## Pb4Sn3S2Te5 (P1, triclinic)
hybrid DFT (HSE06) results
calculated max. energy gap near E_F: 0.485 eV
calculated energy gap between occupied and unoccupied states: 0.485 eV

## Zr2Ga intermetallic (P63/mmc, hexagonal), (11-20) facet, 9.6-Å-thick slab
hybrid DFT (HSE06) results
calculated E_gap: 0.00 eV
experiment: bulk Zr2Ga (C16, I4/mcm): band gap = 0 eV (a metal, no gap)

## Ga2GeBi(110) slab (I-42d, tetragonal), 10.6-Å-thick slab
r²SCAN+SOC results
work function: 4.39 eV

## MoCr2 intermetallic (P63/mmc, hexagonal), (10-10) facet, 8.2-Å-thick slab
TM results
remark: doubtful: it includes the strain energy of another functional's geometry
surface energy σ: 3.53 J/m2

## CrMn2Co (P4/mmm)
DFT-PBEsol results
remark: doubtful
length of lattice vector a: 2.849 angstrom
c-axis length: 5.534 angstrom
mass density: 8.163 g/cm3
mean nearest-neighbour (NN) spacing: 2.440 angstrom
shortest interatomic distance d_min: 2.436 angstrom

## LaAgOSe(100) slab (P4/nmm, tetragonal), 10.2-Å-thick slab
hybrid DFT (HSE06) results
mean nearest-neighbour (NN) spacing: 2.483 angstrom
geometric slab thickness excluding atomic radii: 8.383 angstrom
shortest interatomic distance d_min: 2.208 angstrom

## Zn2In4Se5S3 (Pm, monoclinic)
rev-vdW-DF2 results
mean atomic volume: 25.3 A^3/atom

## stibnite antimony trisulfide (Pnma, orthorhombic)
HSE06+D3 results
length of lattice vector a: 11.55 angstrom
unit cell dimension b: 3.811 angstrom
c-axis length: 11.19 angstrom
mass density: 4.581 g/cm3
mean nearest-neighbour (NN) spacing: 2.485 angstrom
average bond length from Sb to its 3 closest atoms: 2.553 angstrom
experiment: a = 11.282, b = 3.83, c = 11.225 Å (diffraction, on the paper's own axes), density = 4.61 g/cm³ (orthorhombic, single crystal, 293 K)

## Ir4As4TeSe3 (R3, rhombohedral)
DFT-PBEsol results
compression modulus: 169 GPa

## La5Ag2Sb (lanthanum silver antimonide) (I4/mcm, tetragonal)
DFT-PBEsol results
DOS near E_F (about ±0.4 eV): 1.314 states/eV per atom

## InAl2NP2 (Imm2, orthorhombic)
hybrid DFT (HSE06) results
calculated E_g^dir: 1.732 eV

## Ta3Mo8 (C2/m), Hf substituting for Ta (site 2 of 2), 1 in 9
r²SCAN+rVV10 results
remark: doubtful: it includes the strain energy of another functional's geometry
energy of substitution: 0.26 eV

## Al2PAs, (110) film, about 8 Å thick, with Sb for the outermost As
HISS+SOC results
EA: 4.16 eV

## Nb2CSi(11-20) slab (P63/mmc, hexagonal), 6.4-Å-thick slab
DFT-PBEsol results
work function: 3.98 eV

## TaNbMo5P7 (tantalum niobium molybdenum phosphide) (P3m1, trigonal), chlorine at the phosphorus position (site 2 of 7), 1 out of 21
r²SCAN+D3(BJ)-ATM+SOC results
remark: doubtful: it includes the strain energy of another functional's geometry
energy of substitution: 2.24 eV

## Ir3Co2 (R-3m), (10-11) surface, 9.2 Å film
DFT-PBEsol results
work function: 5.08 eV

## KLiMgO2 (potassium lithium magnesium oxide) (C2/m, monoclinic), neutral magnesium vacancy, calculated in a cell of 30 atoms
SCAN results
net spin magnetisation per cell: 2 μ_B
highest spin magnetic moment among all atomic sites: 0.585 μ_B

## FeIr3Zn2 (Cmmm), (010) surface, 19.0 Å film
DFT-PBEsol results
surface energy σ: 2.43 J/m2

## Mo2S3Te (C2/m)
DFT (LDA) results
hole effective mass (harmonic mean over directions): 1.138 m0

## CuZnBi intermetallic (F-43m, cubic)
HISS results
DOS near E_F (about ±0.2 eV): 0.252 states/eV per atom
average Fermi velocity: 11.88 10⁵ m/s

## Au2Cu8Ge (gold copper germanide), (100)-oriented film, approximately 13 Å thick, indexed in the unit cell of the ordered structure
hybrid DFT (HSE06) results
work function: 4.72 eV

## VIr3 (Pm-3m)
HSE03 results
DOS near E_F (about ±0.4 eV): 0.400 states/eV per atom

## Ni7Al intermetallic (I4/mmm, tetragonal)
EAM (force field) results
Hill-averaged shear modulus G_H: 73.65 GPa
E_VRH: 194.0 GPa
stiffness matrix element C11: 224.2 GPa
stiffness matrix element C12: 157.7 GPa
stiffness matrix element C13: 154.7 GPa
stiffness matrix element C33: 212.2 GPa

## Sr2CuInO3S (P4/nmm), Ba substituting for Sr (4-fold site), 1 in 8
DFT (r2SCAN) results
length of lattice vector a: 4.109 angstrom
c-axis length: 15.68 angstrom
mean distance between the dopant and its 4 nearest neighbours: 2.708 angstrom
per-atom volume change ΔV/V_0: 1.502 %

## BaH2TeO2F4(100) slab (Pmn21, orthorhombic), 16.4-Å-thick slab
DFT-PBEsol results
surface energy σ: 0.20 J/m2

## Be2H3BO5 (P1)
r²SCAN+D3(BJ) results
heat of formation: -2.14 eV atom⁻¹

## La6SbAs2Br6 (P-31m, trigonal)
vdW-DF2 results
remark: doubtful: it includes the strain energy of another functional's geometry
heat of formation: -1.89 eV atom⁻¹

## RaAg2SnS4 (I222), (010) surface, 3.6 Å film
hybrid DFT (HSE06) results
calculated E_g^dir: 3.041 eV

## Ca2Au2PSb (P3m1, trigonal)
vdW-DF3-opt2 results
DOS near E_F (about ±0.2 eV): 0.111 states/eV per atom

## InGa2Te3 (C2/m), sheet, 2 layers
r²SCAN+D3(BJ) results
cleaving energy: 0.26 J/m2

## Nb2CrMn intermetallic (P4/mmm, tetragonal), neutral niobium vacancy, 32-atom cell, μ_i = μ_i(pure element)
BLYP results
remark: doubtful: it includes the strain energy of another functional's geometry
formation energy: 3.39 eV

## Rb2TcBr2I4(001) slab (C2/m, monoclinic), 6.3-Å-thick slab
DFT-PBEsol results
remark: doubtful: a label or description may not fit the structure that was computed
surface energy σ: 0.08 J/m2